First-principles data

* KYLuF7 (Amm2): r2SCAN+D3(BJ) volume 16.3 Å^3/atom
* 1T-vanadium(IV) selenide, [1-100]–[11-20] shear strain: +3%: HSE06+D3(BJ) (remark: doubtful: the cells may be in different spin or electronic states, so their differences needn't come from the stated change) N(E) within ~0.2 eV of EF 0.169 states/eV per atom, spin polarization near the Fermi level 39.49 %, largest local magnetic moment (spin contribution) 1.433 μB, E(ε) − E(0) -29.55 meV per atom, shear stress -1.804 GPa
* tetragonal CsLi2F3 (I4/mmm, No. 139): MS1 ΔHf -2.81 eV atom⁻¹
* rhombohedral BaIr2Ni (R3m, No. 160): PBEsol N(E) within ~0.2 eV of EF 1.000 states/eV per atom, average Fermi velocity 1.120 10⁵ m/s, VRH shear modulus G 42.11 GPa, E_Hill 112.0 GPa, elastic constant C11 312.0 GPa, elastic constant C12 131.8 GPa
* orthorhombic CoNiGeSi (Pmn2_1, No. 31): r2SCAN calculated density 7.339 g/cc, mean NN distance 2.287 Å, lattice parameter a 3.262 Å, b-axis lattice constant 5.216 Å, c-axis length 5.808 Å, avg. NN distance at the Co site (10 neighbors) 2.507 Å
* rhombohedral LuGa2AlO6 (R-3, No. 148): PBEsol ΘD (elastic) 561.9 K
* monoclinic Na2Cu2HfTe4 (C2/m, No. 12): r2SCAN+D3(BJ)-ATM volume 25.1 Å^3/atom
* trigonal dititanium nitride (P-3m1, No. 164), lattice fixed to that of Hf2N: PBEsol calculated bandgap 0.00 eV
* rhombohedral Ag2InSnSb2 (R3m, No. 160), -2.25% axial strain in the [0001] direction: WC calculated bandgap 0.00 eV
* tetragonal MoPd2 (I4/mmm, No. 139): r2SCAN ΔHf 0.08 eV atom⁻¹
* tetragonal BaGaAlTe4 (P4/nbm, No. 125): PBEsol ΘD (elastic) 168.6 K
* tetragonal MgCu4P2 (P4_2/mnm, No. 136), -2.4% isotropic strain within the (001) plane: HSE03 volume 13.6 Å^3/atom
* rhombohedral CaZrN2 (R-3m, No. 166), under 4.5 GPa: PET-OMat-S (machine-learned potential) volume 13.1 Å^3/atom
* orthorhombic KRbCdFCl3 (Imm2, No. 44): SevenNet-l3i5 (machine-learned potential) ΔHf -1.88 eV atom⁻¹
* orthorhombic RbK3Cu4O4 (Imm2, No. 44): MACE-MPA-0 (machine-learned potential) transverse elastic wave velocity in the polycrystal 1.615 km/s, ΘD (elastic) 191.1 K
* orthorhombic Ga2AlP2As (Imm2, No. 44): r2SCAN ΔHf -0.56 eV atom⁻¹
* Ir (R-3m): LDA volume 13.9 Å^3/atom [observed: Ir (Fm-3m): volume 14.15 Å³/atom (diffraction)]
* monoclinic TiVTa2C4 (P2/m, No. 10): r2SCAN calculated density 10.19 g/cc, mean NN distance 2.165 Å, lattice parameter a 5.316 Å, b-axis lattice constant 3.090 Å, c-axis length 5.354 Å, β (conventional cell) 109.6 °
* monoclinic Ca3LaPd2Zn4 (C2, No. 5): PET-OMAD-S (machine-learned potential) volume 21.5 Å^3/atom
* HgGaAlTe2Se2 (C2): rMS-RPBEl hole conductivity effective mass (directional harmonic mean) 0.327 m_e, enthalpy of mixing ΔH_mix from the I-4 end members HgGaAlTe4 and HgGaAlSe4 6.403 meV per atom
* tetragonal NbRuSi (I4mm, No. 107): PBEsol calculated bandgap 0.00 eV [observed: NbRuSi (TiFeSi type, oI36, Ima2): band gap 0 eV (a metal, no gap)]
* PdTe2 (Pnnm): r2SCAN+SOC calculated bandgap 0.00 eV [observed: PdTe2 (P-3m1): band gap 0 eV (a metal, no gap)]
* tetragonal disodium selenate (I-42m, No. 121), lattice fixed to that of Na2TeO4: HSE06 calculated min. direct gap 5.791 eV
* rhombohedral RbRhTe2 (R-3m, No. 166): r2SCAN volume 29.5 Å^3/atom
* GaAl4N5 (I4/m): DD-r2SCANH calculated bandgap 5.45 eV
* tetragonal ScSnTe (P4/nmm, No. 129): PBEsol lattice parameter a 4.052 Å, c-axis length 8.843 Å, calculated density 6.663 g/cc, mean NN distance 2.952 Å, shortest Te nearest-neighbour distance 2.995 Å, longest Te–X distance (X = first-shell neighbor) 3.069 Å
* VRu2Zn (Fm-3m), at 10 GPa: SCAN+rVV10 volume 12.6 Å^3/atom
* orthorhombic germanium(IV) oxide (Ima2, No. 46), -1% axial strain in the [100] direction: TASK calculated bandgap 5.65 eV [observed: unstrained GeO2 (rutile, P42/mnm): band gap 4.68 eV (10 K, optical absorption)]
* tetragonal MgZnCuInS4 (I-4, No. 82), [001]–[110] shear strain: +2.25%: LDA E(ε) − E(0) 1.309 meV per atom, shear stress 0.909 GPa
* tetragonal Sc7InN8 (P4/mmm, No. 123): r2SCAN+D3(BJ)-ATM calculated min. direct gap 0.453 eV
* RhPtAl2 (Cmmm), on the lattice of RhNiAl2: MACE-MPA-0 (machine-learned potential) (remark: without LO-TO splitting) ω_max(Γ) 371 1/cm
* hexagonal GeSb4Te7 (P-3m1): LDA volume 29.9 Å^3/atom